First-principles data

With LDA, we obtain for an isolated sheet of BiBr$_6$In (both in-plane lattice constants changed by +4.8%) an electron affinity of 4.23 eV.

With mBJ, we obtain for AgAlO$_2$ (space group #166) (remark: doubtful) a hole mass (harmonic mean over directions) of 1.438 m_e.

Calculations on C$_2$CaHfNi$_2$ (space group #115) ((001)-plane biaxial strain: -3%, cell clamped out of plane) with LDA yield a density of states within about 0.2 eV of the Fermi level of 0.378 states/eV per atom, an energy relative to the unstrained cell of 38.04 meV/atom and a mean in-plane stress, positive in tension of -15.98 GPa.

Calculations on ClHNa$_2$ (space group #166) with PET-OMat-S+D3(BJ) (machine-learned potential) yield a bulk modulus of 26 GPa.

Calculations on a sheet of HfSSe (+1.6% biaxial strain in its plane) with HSE06@PBE yield an ionization energy of 6.46 eV.

With LDA, we obtain for an isolated sheet of MoTe$_2$ (uniaxially strained by +1.5% along a shortest lattice vector) (remark: doubtful) a density of states within about 0.2 eV of the Fermi level of 0.212 states/eV per atom.

With GGA-PBE, we obtain for Li$_5$Se$_5$Ta (space group #12) a calculated smallest direct gap of 0.568 eV.

Calculations on As$_3$BGa$_2$ (space group #156) (-1% isotropic strain within the (0001) plane) with MACE-MPA-0 (machine-learned potential) yield a volume of 20.2 Å³ per atom.

Calculations on Li2TaNbO6 (space group C2/m) with GGA-PBEsol yield an energy relative to the C2 order of -0.614 meV/atom.

With GGA-PBE, we obtain for BiO$_4$Sb (space group #65) (uniaxially strained by +0.8% along [001]) a longest distance from Sb to its first shell of neighbours of 2.108 Å and a mean transverse strain of -0.246 %.

Calculations on rock-salt LaP (-2.4% isotropic strain within the (001) plane) with GGA-PBE yield a density of 5.296 g/cm³, a mean distance to the nearest neighbour of 2.954 Å, a shortest distance from P to its first shell of neighbours of 2.954 Å, a longest distance from P to its first shell of neighbours of 3.052 Å and a strain normal to the (001) plane of 0.829 %. Measurements on unstrained LaP (Fm-3m) find a density of 5.22 g/cm³.

With GGA-PBE, we obtain for B2 AuCs (at 2 GPa) a calculated band gap of 0.83 eV. Experimentally, AuCs (Pm-3m) at ambient pressure has an optical gap of 2.6 eV (optical absorption).

Calculations on wurtzite AsGa (space group #186) with PET-OMat-S+D3(BJ) (machine-learned potential) yield a lowest optical phonon at the zone centre (negative if imaginary) of 48.41 cm⁻¹.

With PBE+U, we obtain for Al$_2$As$_4$EuSr$_2$ (space group #15) a lattice constant a of 13.56 Å, a lattice constant b of 10.55 Å, a lattice constant c of 6.860 Å and a β of the conventional cell of 90.40 °.

Calculations on SSeZn$_2$ (space group #8) (+0.5% isotropic strain within the (100) plane) with LDA yield a calculated band gap of 1.46 eV.

With WC, we obtain for Sc2HfO5 (space group Cmc21) (-3.6% uniaxial strain along [100], other dimensions held) (remark: doubtful) an electron effective mass of 1.63 electron masses.

With GGA-PBEsol, we obtain for ZrN (space group P63/mmc) (remark: doubtful) a mean Fermi velocity of 4.758 10⁵ m/s.

Calculations on HfMo$_4$N$_6$Zr (space group #12) (constrained to the HfZrTi$_4$N$_6$ lattice) with revPBE yield a density of states within about 0.4 eV of the Fermi level of 0.512 states/eV per atom.

Calculations on GeO$_4$Si (space group #216) with GGA-PBE yield a lowest optical phonon at the zone centre (negative if imaginary) of -129.8 cm⁻¹, a mean electronic relative permittivity of 2.178, a long-wavelength refractive index (mean over directions) of 1.476 and a birefringence (extraordinary less ordinary index) of 0.000.

With r²SCAN, we obtain for GeO$_6$SiSn (space group #1) a lattice constant a of 4.880 Å, a lattice constant b of 5.184 Å, a lattice constant c of 5.748 Å, a density of 4.054 g/cm³, a mean distance to the nearest neighbour of 1.695 Å and a shortest distance from Ge to its first shell of neighbours of 1.731 Å.

With GW (G0W0@PBE), we obtain for Mg$_3$O$_4$Zn (space group #65) a calculated band gap of 5.30 eV.

With LDA+SOC, we obtain for NaSb (space group #123) (constrained to the NaBi lattice) a density of states within about 0.2 eV of the Fermi level of 0.377 states/eV per atom and a mean Fermi velocity of 9.490 10⁵ m/s.

Calculations on PbC5 (space group P3m1) with GGA-PBEsol yield a volume of 9.5 Å³ per atom.

With GGA-PBEsol, we obtain for N$_{11}$Na$_3$V$_6$ (space group #100) (uniaxially strained by -1% along [100]) a volume of 13.8 Å³ per atom.